chalcopyrite BeGeN2 by GLLB-SC => calculated lowest direct bandgap 5.225 eV; vs lab value: BeGeN2 (Pmc21): band gap 4.9 eV (powder, diffuse reflectance)
ordered AlP0.5As0.5 (P3m1, #156), -2.4% isotropic strain within the (0001) plane by HSE06 hybrid DFT => calculated lowest direct bandgap 3.118 eV, energy difference ΔE with respect to the unstrained lattice 15.37 meV per atom, average in-plane normal stress (+ tensile, − compressive) -4.858 GPa
Zn2Cd3S2Te3 (Imm2, #44) by PBE0-1/3 => calculated lowest direct bandgap 2.562 eV
ScIn3GaN5 (R3m, #160) by AM05 => calculated lowest direct bandgap 0.505 eV
chalcopyrite ZnGeAs2 by HSE06 hybrid DFT => calculated lowest direct bandgap 1.053 eV; vs lab value: band gap 1.15 eV (chalcopyrite, 300 K)
ordered In0.6Al0.4As (R3m, #160), +3% uniaxial deformation along [0001] by r²SCAN50 => calculated lowest direct bandgap 3.089 eV, energy difference ΔE with respect to the unstrained lattice 9.102 meV per atom, uniaxial normal stress (compression negative) 3.850 GPa
Cs2Li4Br5Cl (I-42m, #121), sheared by +2.4% between the [100] and [001] axes by CAM-B3LYP => calculated lowest direct bandgap 8.853 eV
SrGaPO (P3m1) by evGW@r²SCAN => calculated lowest direct bandgap 3.626 eV
Cu3TaSe2Te2 (Cmm2, #35) by HSE06 hybrid DFT => calculated lowest direct bandgap 2.455 eV
CsZn2GaSe4 (I222, #23) by DD-r²SCANH => calculated lowest direct bandgap 3.445 eV
YBS3 (C2/m, #12), +2.25% isotropic strain within the (001) plane by WC => calculated lowest direct bandgap 1.599 eV
InAl2PAs2 (Imm2), at 1 GPa by HSE06 hybrid DFT => calculated lowest direct bandgap 2.497 eV
KRbCa2AsSb (P4mm, #99) by HSE06 hybrid DFT => calculated lowest direct bandgap 2.041 eV
chalcopyrite ZnSiAs2 (I-42d), at 1.5 GPa by r²SCAN+rVV10 => calculated lowest direct bandgap 1.343 eV; vs lab value: ZnSiAs2 (chalcopyrite, I-42d) at ambient pressure: smallest direct gap 2.12 eV (300 K, A transition, pseudodirect material)
Mg4ZnCdS6 (C2/m, #12) by GGA-PBEsol => calculated lowest direct bandgap 1.584 eV
LiTl2AlCl6 (Fm-3m, #225) by HSE06 hybrid DFT => calculated lowest direct bandgap 5.306 eV